Computed values

Formula	Space group	Case	Method	Remark	Result	measured
Si$_3$C	C2/m	(001)-plane biaxial strain: +1.5%, cell clamped out of plane	Tersoff (force field)	without LO-TO splitting	highest phonon wavenumber at q = 0 (without LO–TO splitting) 1127 cm-1	-
L12 Fe$_3$Ge	-	uniaxial strain ε = -3% along [111]	HSE06	-	average DOS within approximately ±0.2 eV of the Fermi level 0.332 states/eV per atom; spin polarization around the Fermi energy -27.35 %; max. atomic spin moment m$_s$ 3.021 μB; strain energy per atom 8.921 meV per atom; σ$_{uniaxial}$ (tensile > 0) -7.626 GPa	unstrained Fe3Ge (Pm-3m): ordered moment = 2.2 μB (for Fe, by magnetisation measurements)
YLiTe$_2$	P$\bar{3}$m1	-	PBEsol on HSE06 bands + spin-orbit coupling	-	one-third of the trace of the electron mobility tensor at 300 K 45.02 cm² V⁻¹ s⁻¹; electron mobility in the ab plane at 300 K 54.76 cm² V⁻¹ s⁻¹; 300 K electron mobility along the crystallographic c-axis 25.53 cm² V⁻¹ s⁻¹; p-type carrier mobility at 300 K (orientational average) 80.83 cm² V⁻¹ s⁻¹; μ$_h$ (⊥ c, 300 K) 108.1 cm² V⁻¹ s⁻¹; hole drift mobility μ$_p$ (∥ c, T = 300 K) 26.38 cm² V⁻¹ s⁻¹	-
In4GaAlAs6	P3m1, no. 156	-	PBEsol	-	formation energy per atom -0.22 eV/atom	-
CdMn$_3$Te$_4$	P$\bar{4}$3m	-	PBEsol	not the ground state	bulk modulus B$_0$ 42 GPa	-
CdAl4As4S	R3m	-	PBEsol	-	cell volume per atom 23.2 Å3/atom	-
PdCoSi	P4/nmm	-	r2SCAN	-	average DOS within approximately ±0.4 eV of the Fermi level 0.797 states/eV per atom	-
Ti3TaNi2	Fmm2	-	PBEsol	-	intrinsic resistivity at 300 K 87.6 μΩ cm	-
Zn$_3$Cd$_2$Se$_3$Te$_2$	R3m	(11$\bar{2}$0) in-plane biaxial strain of -0.5%	r2SCAN	-	lowest zone-centre optic mode frequency (negative when imaginary) 24.73 cm-1	-
SnGe$_3$	R3m	-	LDA	-	average DOS within approximately ±0.2 eV of the Fermi level 0.038 states/eV per atom	-
laitakarite (Bi$_4$Se$_2$S)	-	P = 4.5 GPa	BEEF-vdW	-	average DOS within approximately ±0.2 eV of the Fermi level 0.116 states/eV per atom	-
Sn$_2$HfS$_4$Se$_2$	P$\bar{3}$m1	-	rVV10	-	lowest zone-centre optic mode frequency (negative when imaginary) 19.82 cm-1	-
ZnHg$_2$MgO$_4$	Cm	-	PBEsol	-	formation energy per atom -1.13 eV/atom	-
GaFe$_7$	I4/mmm	(110) in-plane biaxial strain of -1.5%	MACE-MPA-0 (machine-learned potential)	-	strain energy per atom 3.553 meV per atom; average in-plane stress (σ$_{xx}$ + σ$_{yy}$)/2 (tensile > 0) -3.053 GPa	-
Pt$_4$Cu	I4/m	-	r2SCAN	-	lowest zone-centre optic mode frequency (negative when imaginary) 98.47 cm-1	-
GaPtHfLi	F$\bar{4}$3m	-	r²SCAN+rVV10	-	theoretical direct gap E$_g$,dir 2.317 eV	-
W$_2$VN$_3$	P$\bar{6}$2c	-	revTPSS	-	average DOS within approximately ±0.4 eV of the Fermi level 0.528 states/eV per atom	-
CdGa4Bi4Te	R3m	-1.5% biaxial strain in the (11-20) plane	PET-OMat-S+D3(BJ) (machine-learned potential)	without LO-TO splitting	highest phonon wavenumber at q = 0 (without LO–TO splitting) 197 cm-1	-
RhRu$_3$Mo$_2$Si$_2$	I4mm	-	PBEsol	doubtful: the cell and its end members may not have kept one structure	energy relative to the composition-weighted average of MoRu$_2$Si and MoRh$_2$Si in their P4/mmm forms -18.40 meV per atom	-
SnCu$_4$GeS$_6$	Cm	(100) in-plane biaxial strain of +2%	PET-OMat-S (machine-learned potential)	-	lowest zone-centre optic mode frequency (negative when imaginary) 54.59 cm-1	-
PdIn	Pm-3m	-	PBEsol	-	average DOS within approximately ±0.2 eV of the Fermi level 0.347 states/eV per atom; avg. Fermi velocity v$_F$ 10.01 10⁵ m/s	-
BaNiO3 (barium nickel oxide)	P63mc	[11-20] axis strained uniaxially by +1.5%	r2SCAN	doubtful	cell volume per atom 13.3 Å3/atom	unstrained BaNiO3 (P63mc): volume = 13.20 Å³/atom (diffraction)
BiCaPb$_2$Br$_2$Cl	P4/mmm	-	HSE06	-	average DOS within approximately ±0.2 eV of the Fermi level 0.111 states/eV per atom; Voigt–Reuss–Hill shear modulus 13.08 GPa; Young's modulus E in the Hill approximation 34.43 GPa; elastic constant C$_{11}$ 71.75 GPa; elastic constant C$_{12}$ 14.13 GPa; elastic constant C$_{13}$ 11.14 GPa	-
Al$_7$Pt	C2/m	-	PBEsol	-	bulk modulus B$_0$ 110 GPa	-
ScAlO$_3$ (scandium aluminate)	Pmc2$_1$	-	vdW-DF-cx	-	average electron effective mass 1.52 m0	-
InBPSb	R3m	-0.5% uniaxial strain along [0001]	PBEsol on HSE06 bands + spin-orbit coupling	doubtful	μ$_h$ along the stress axis at 300 K 382.9 cm² V⁻¹ s⁻¹	-
VScO$_2$Br$_2$	Pmm2	-	rVV10	-	average DOS within approximately ±0.4 eV of the Fermi level 0.394 states/eV per atom; spin polarization around the Fermi energy 99.99 %; maximum zone-centre vibrational frequency of the computational cell 655.5 cm-1; max. atomic spin moment m$_s$ 1.633 μB; energy relative to the composition-weighted average of ScOBr and VOBr in their Pmmn forms 18.49 meV per atom	-
SrRuO$_3$ (SRO)	I4/mcm	uniaxial strain ε = -2% along [001]	HSE06	-	theoretical energy gap 0.00 eV	unstrained SrRuO3 (Pnma): band gap = 0 eV (a metal, no gap)
FeTi$_4$	I4/m	P = 3 GPa	PET-OMat-S (machine-learned potential)	without LO-TO splitting	highest phonon wavenumber at q = 0 (without LO–TO splitting) 285 cm-1	-
Si$_3$CGe$_2$	I$\bar{4}$m2	-	GFN1-xTB (tight binding)	-	cell volume per atom 18.3 Å3/atom	-
Ni$_2$MoMgC	P4/mmm	-	PET-OMat-S (machine-learned potential)	-	formation energy per atom 0.04 eV/atom	-
Pt$_2$MoW	P4/mmm	-	r2SCAN	-	density 18.26 g/cm³; ⟨d$_{NN}$⟩ 2.717 angstrom; unit-cell edge length a 2.717 angstrom; c lattice constant 8.255 angstrom; ⟨d$_{NN}$⟩ (Pt site, 12-fold coordination) 2.785 angstrom	-